According to PBEsol, Be2C [No. 225] (+1.5% axial strain in the [110] direction) has a lowest ω_opt(Γ) (< 0 if imaginary) of 606.6 cm⁻¹, an average high-frequency dielectric constant of 7.041 and an orientationally averaged refractive index in the long-wavelength limit of 2.653. When unstrained Be2C (Fm-3m) is measured, the refractive index is 2.635.
According to PBE+D3(BJ), VHfTaS6 [No. 156] (+1% axial strain in the [1-100] direction) has a volume of 18.9 Å3/atom.
At the SevenNet-0 (machine-learned potential) level, SrSO3 [No. 11] shows a lowest ω_opt(Γ) (< 0 if imaginary) of 82.17 cm⁻¹.
At the r²SCAN level, In2GaP3 [No. 156] shows a calculated minimum direct energy gap of 0.942 eV.
According to r²SCAN, 2H-Au has a volume of 17.6 Å3/atom. When Au (P63/mmc) is measured, the volume is 17.77 Å³/atom (diffraction).
At the PBEsol level, full-Heusler MnCo2Sb shows a mean Fermi velocity ⟨v_F⟩ of 3.395 10⁵ m/s, a G_VRH of 75.55 GPa, a modulus of elasticity (Hill average) of 198.8 GPa, a c11 of 237.4 GPa, a c12 of 151.5 GPa and a c44 of 110.2 GPa.
At the PBE level, Ruddlesden–Popper Ba3Sn2O7 shows a conduction-band effective mass of 0.35 m_0.
According to rev-vdW-DF2, Cs2S [No. 136] has a m_h* (harmonic average over directions) of 1.522 m_0.
According to LAK, FeOCl-type ZrNBr (+1.6% biaxial strain in (001), no Poisson relaxation) has a calculated bandgap energy of 2.26 eV.
At the CHGNet 0.3.0 (machine-learned potential) level, rutile TiO2 (-2% axial strain in the [100] direction) shows a strain energy per atom of 1.605 meV atom⁻¹ and a uniaxial stress (tension positive) of -2.322 GPa.
At the PBE level, Ru7Co [Pmmm] (+2.4% biaxial strain in the (001) plane) shows an a-axis lattice constant of 2.747 Å, a b-axis length of 3.858 Å, a unit cell dimension c of 10.52 Å, a calculated density of 11.41 g/cm^3, an average distance from each atom to its closest neighbor of 2.595 Å and a smallest first-neighbour distance of cobalt of 2.569 Å.
According to PBE0, Cu2FeSnS4 [Fmm2] (+1% uniaxial strain along [100]) has a net spin moment of 0.00 μ_B/atom.
At the r²SCAN level, Li6SnWS8 [No. 111] shows an E_f of -1.01 eV/atom.
According to AM05, NaOH [No. 160] ([0001], [11-20] shear strain component = +1.5%) has a strain energy per atom of 0.182 meV atom⁻¹ and a τ of 0.381 GPa.
According to HSE06, LiBiSe3 [R-3c] has a calculated bandgap energy of 0.00 eV.
At the PET-OMAD-S (machine-learned potential) level, In3Ga3AsSb5 [No. 8] shows an E_f of -0.11 eV/atom.
According to r²SCAN, ordered Ba0.75Ca0.25 [No. 194] has an a-axis lattice constant of 8.743 Å, a unit cell dimension c of 7.226 Å, a calculated density of 3.138 g/cm^3, an average distance from each atom to its closest neighbor of 4.333 Å and a shortest Ca–X distance (X any atom) of 4.372 Å.
At the PBE level, YAuCu4 [No. 216] (biaxial ε_∥ = +1.5%, (001) plane) shows a volume of 15.4 Å3/atom.
According to PBEsol, ZrWN2 [No. 166] has a volume of 10.8 Å3/atom.
At the r²SCAN level, HgCdSeTe [Pmm2] (-1.5% biaxial strain in the (010) plane) shows a strain energy per atom of 3.303 meV atom⁻¹ and an average in-plane stress (tensile positive) of -1.024 GPa.
At the SCAN level, TiAl3 [No. 139] (fixed CuAl3 cell) shows a DOS within ~0.2 eV of E_F of 0.626 states/eV per atom and a mean Fermi velocity ⟨v_F⟩ of 3.492 10⁵ m/s.
According to MACE-MPA-0 (machine-learned potential), FePt2Ni4 [No. 166] has a volume of 12.8 Å3/atom.
According to PET-OMat-S+D3(BJ) (machine-learned potential), ordered AlSe0.25S0.75 [No. 164] (P-3m1 site ordering, fraction of unlike pairs = 0%) has a ΔE relative to the P3m1 configuration of -0.019 meV atom⁻¹.
At the PBEsol level, W2Rh2C [R-3m] (-2.25% biaxial strain in the (0001) plane) shows an a-axis lattice constant of 2.779 Å, a unit cell dimension c of 28.00 Å, a calculated density of 15.58 g/cm^3, an average distance from each atom to its closest neighbor of 2.338 Å, a smallest first-neighbour distance of carbon of 2.120 Å and a maximum first-shell bond length around carbon of 2.120 Å.
According to r²SCAN, Ti2RuFeO6 [No. 146] has a calculated minimum direct energy gap of 0.847 eV.
According to PBEsol, Ba3SnTi2O9 [No. 123] has a m_h* (harmonic average over directions) of 1.130 m_0.
According to r²SCAN, Rb5LiS6 [No. 38] (remark: doubtful: it includes the strain energy of another functional's geometry) has an E_f of -1.03 eV/atom.
According to PBE, antiperovskite Sc3BPb has a lowest ω_opt(Γ) (< 0 if imaginary) of 107.0 cm⁻¹.
According to r²SCAN, an atomically thin sheet of W2MoS4Se2 (remark: doubtful) has an electron affinity χ of 4.11 eV.
At the PBEsol level, CaCuP [No. 194] (+1% biaxial strain in (0001), no Poisson relaxation) shows a DOS within ~0.2 eV of E_F of 0.147 states/eV per atom and a strain energy per atom of 2.492 meV atom⁻¹.
According to MACE-MPA-0 (machine-learned potential), SrAl2HfO6 [No. 123] has a G_VRH of 107.4 GPa, a modulus of elasticity (Hill average) of 269.6 GPa, a c11 of 298.9 GPa, a c12 of 146.0 GPa, a c13 of 104.0 GPa and a c33 of 349.9 GPa.
According to PBEsol, K2TaNbO6 [No. 160] has a conduction-band effective mass of 0.46 m_0.